Simulation summary

formula	space group	case	method	remark	result	experimental value
SrRu2S4O2	C2	+1% biaxial strain in the (001) plane	r²SCAN+SOC	-	V/N 19.1 Å³/atom	-
ScZr2Zn	I-4m2	-	DFT (LDA)	-	V/N 19.0 Å³/atom	-
Rb2Au6Se3S	Cm, monoclinic	-	DFT (r2SCAN)	-	lowest q = 0 optical phonon frequency ν_opt (minus sign if imaginary) 19.54 1/cm; average high-frequency dielectric constant 5.787; mean long-wavelength refractive index 2.406	-
CaScAu2Ga2	P-3m1, trigonal	-	hybrid DFT (HSE06)	-	bulk modulus K 75 GPa	-
SeO2	P42/mbc	-2% biaxial strain in the (001) plane	HSE06+D3(BJ)	without LO-TO splitting	ω_max(Γ) 974 1/cm	-
LaRu2Ge2N	Fmmm, orthorhombic	-	BEEF-vdW	-	V/N 17.9 Å³/atom	-
HfNbSnS6	R3, rhombohedral	-	vdW-DF3-opt1	-	formation energy per atom -1.09 eV atom⁻¹	-
lutetium nitride	F-43m, cubic	-	DFT (r2SCAN)	-	V/N 16.6 Å³/atom	LuN (Fm-3m): volume 13.53 Å³/atom (diffraction)
Sr2Sn4Te5S	C2/m, monoclinic	-	hybrid DFT (HSE06)	-	formation energy per atom -0.82 eV atom⁻¹	-
ordered PtTe1.5S0.5	P-3m1, trigonal	-	rVV10	-	formation energy per atom -0.33 eV atom⁻¹	-
W2Al3	P4/m	-	PET-MAD-S 1.6 (machine-learned potential)	without LO-TO splitting	ω_max(Γ) 396 1/cm	-
Sr2CaLaIr	P4/mmm, tetragonal	-	PET-MAD-S 1.6 (machine-learned potential)	-	second-order elastic constant C44 17.16 GPa; ν_VRH 0.279; polycrystalline P-wave velocity 3.454 km s⁻¹; aggregate shear-wave velocity VS 1.912 km s⁻¹; elastic Debye temperature θD 186.0 K	-
LaTi2Ga2	I4/mmm	-	DFT (r2SCAN)	-	mass density 5.797 g/cc; mean nearest-neighbour distance 2.785 Å; unit cell dimension a 4.192 Å; c-axis lattice parameter 12.19 Å; average of the 8 shortest interatomic distances from the Ti site 2.844 Å	-
BeHg2Te3	Cmc21, orthorhombic	-	DFT-PBEsol	-	electron effective mass m* 0.05 m₀	-
BeHg3Te4	I-42m, tetragonal	-	DFT-PBEsol	-	bulk modulus K 46 GPa	-
antiperovskite Ca3SnO	Pm-3m	+2.25% biaxial strain in the (110) plane	optPBE-vdW	without LO-TO splitting	ω_max(Γ) 282 1/cm	-